Within SCAN, orthorhombic ordered MgSe$_{0.125}$Te$_{0.875}$ (#25) (+4.5% uniaxial strain along [010]) is found to have an atomic volume of 33 Å³ per atom.

Within DFT-HSE06, orthorhombic Mn$_5$B$_6$ (#65) (spins ferromagnetic) (remark: doubtful) is found to have an atomic volume of 9 Å³ per atom.

Measurements on unstrained Nb3B4 (Immm) find a volume of 10.97 Å³/atom (diffraction). Within PET-OMat-S (machine-learned potential), orthorhombic Nb$_3$B$_4$ (#71) (+3.6% uniaxial strain along [100]) is found to have an atomic volume of 11 Å³ per atom.

Within optB88-vdW, CdO (Fm-3m) (+1.6% biaxial strain in the (001) plane) is found to have a mean density of states in a window of roughly ±0.2 eV centred on E$_F$ of 0.194 states/eV per atom and an average band velocity magnitude at E$_F$ of 2.172 10⁵ m/s.

tetragonal Co$_2$NiIn (#123) was studied in MACE-MPA-0 (machine-learned potential) (remark: doubtful: it relaxed to a cell whose proportions differ from the given one's by over 8%), where its Voigt–Reuss–Hill shear modulus equals 61.49 GPa, its VRH Young's modulus equals 163.0 GPa, its C$_{11}$ equals 199.1 GPa, its C$_{12}$ equals 150.3 GPa, its C$_{13}$ equals 125.9 GPa and its C$_{33}$ equals 198.6 GPa.

Within DFT-PBEsol, trigonal Ag$_3$LaAs$_2$ (#164) is found to have a Voigt–Reuss–Hill shear modulus of 27.54 GPa, a VRH Young's modulus of 75.05 GPa, a C$_{11}$ of 169.4 GPa, a C$_{12}$ of 72.81 GPa, a C$_{13}$ of 60.29 GPa and a C$_{33}$ of 113.7 GPa.

tetragonal Mn$_{14}$RuCo (#123) was studied in PBEsol+DMFT, where its maximum PM-phase persistent d-shell moment equals 0.796 μB, its max. d-shell μ$_{inst}$ equals 2.192 μB and its quasiparticle mass renormalisation equals 1.768.

Within DFT-PBEsol, NaBrI6 (R-3m) is found to have a heat of formation of -0.6 eV/atom.

orthorhombic Fe$_2$AuNi$_4$ (#44) was studied in PET-OMat-S (machine-learned potential), where its atomic volume equals 12 Å³ per atom.

Within DFT (LDA), tetragonal Ta$_2$Al (#139) is found to have a mean density of states in a window of roughly ±0.2 eV centred on E$_F$ of 0.984 states/eV per atom and an average band velocity magnitude at E$_F$ of 2.970 10⁵ m/s.

orthorhombic Na$_2$InGaTe$_4$ (#38) was studied in SevenNet-l3i5 (machine-learned potential), where its atomic volume equals 38 Å³ per atom.

Ni3In (P63/mmc) (at 4 GPa) was studied in BEEF-vdW, where its mean density of states in a window of roughly ±0.2 eV centred on E$_F$ equals 1.081 states/eV per atom, its spin polarization near the Fermi level equals -42.26 % and its max. atomic spin moment m$_s$ equals 0.169 μB.

orthorhombic TaRhCoPt (#47) was studied in DFT (LDA), where its atomic volume equals 13 Å³ per atom.

Within PET-OMAD-S (machine-learned potential), trigonal GeSn$_{11}$ (#157) is found to have a heat of formation of 0.0 eV/atom.

Within PET-MAD-S 1.6+D3(BJ) (machine-learned potential), monoclinic CuInBr$_4$ (#12) is found to have an atomic volume of 26 Å³ per atom.

Within SCAN, orthorhombic Pb$_2$Cd$_2$S$_3$Se (#25) (remark: doubtful) is found to have an electron effective mass m* of 0.48 m₀.

LuHfZr2N4 (P2/m) was studied in DFT-HSE06, where its lowest Γ-point phonon frequency excluding acoustic modes (imaginary reported as negative) equals 123.0 cm⁻¹.

orthorhombic BaSrAu$_3$Pb$_4$As (#25) (on the lattice of BaSrAu3Al4As) was studied in DFT-HSE06 (remark: doubtful), where its mean density of states in a window of roughly ±0.2 eV centred on E$_F$ equals 0.275 states/eV per atom.

Within vdW-DF-cx, Pb2MgCdSn2Se6 (C2) (-1.5% biaxial strain in the (010) plane) (remark: doubtful: the gap is so narrow that the bands may be crossed or inverted) is found to have a computed bandgap energy of 0.1 eV.

tetragonal ordered MnSe$_{0.2}$Te$_{0.8}$ (#119) was studied in DFT-PBEsol (remark: not the ground state), where its heat of formation equals 0.1 eV/atom.

SnAl2GeP4 (Fmm2) was studied in LAK, where its mean density of states in a window of roughly ±0.2 eV centred on E$_F$ equals 0.127 states/eV per atom.

orthorhombic Mg$_3$PdAu$_5$Zn$_3$ (#44) (+1.5% uniaxial strain along [100]) was studied in v2-sregTM, where its mean density of states in a window of roughly ±0.4 eV centred on E$_F$ equals 0.266 states/eV per atom.

Within DFT-r2SCAN, tetragonal La$_2$FeO$_4$ (#139) is found to have a net spin moment of 0.5 μB per atom.

orthorhombic ZrMo$_2$C$_2$ (#71) was studied in DFT-r2SCAN, where its mass density equals 7.592 g/cc, its mean distance to the closest neighbouring atom equals 2.154 Å, its length of lattice vector a equals 3.154 Å, its b-axis length equals 4.185 Å, its c-axis lattice parameter equals 10.18 Å and its Mo-site bond length averaged over the 4 nearest neighbours equals 2.119 Å.

Within DFT-PBEsol, hexagonal Mg$_6$MnAs$_2$ (#189) (-1.5% uniaxial strain along [0001]) is found to have an atomic volume of 20 Å³ per atom.

tetragonal Rb$_5$CuO$_2$Te (#123) was studied in DFT-PBEsol, where its heat of formation equals -1.1 eV/atom.

hexagonal ScAlO$_3$ (#194) was studied in DFT-r2SCAN (remark: doubtful: the cell is unstable against strain in DFT), where its C$_{11}$ equals 254.0 GPa, its C$_{12}$ equals 293.4 GPa, its C$_{13}$ equals 73.71 GPa, its C$_{33}$ equals 308.1 GPa and its C$_{44}$ equals 76.28 GPa.

Within LAK, alpha-quartz SiO$_2$ (+3.6% shear strain between [11-20] and [0001]) is found to have a median optical transition energy of 14.54 eV, a strain energy per atom of 3.074 meV/atom and a shear stress component of 2.183 GPa.

θ-Al$_2$O$_3$ (#12) (+3.6% uniaxial strain along [100], other dimensions held) was studied in DFT-PBEsol (remark: doubtful: two programs disagree under PBEsol), where its strain energy per atom equals 9.478 meV/atom.

trigonal NbGe$_2$O$_6$ (#162) was studied in DFT-r2SCAN, where its atomic volume equals 10 Å³ per atom.

Within DFT (LDA), trigonal In$_2$B$_4$PSb$_5$ (#156) (+0.75% biaxial strain in the (0001) plane) is found to have a mean density of states in a window of roughly ±0.4 eV centred on E$_F$ of 0.343 states/eV per atom.

Within DFT-PBEsol, monoclinic La$_4$SnPbO$_{10}$ (#10) (+4.5% uniaxial strain along [010], other dimensions held) is found to have a directionally averaged hole effective mass (harmonic mean) of 1.835 m₀, a strain energy per atom of 24.11 meV/atom and a uniaxial tensile stress (negative in compression) of 12.01 GPa.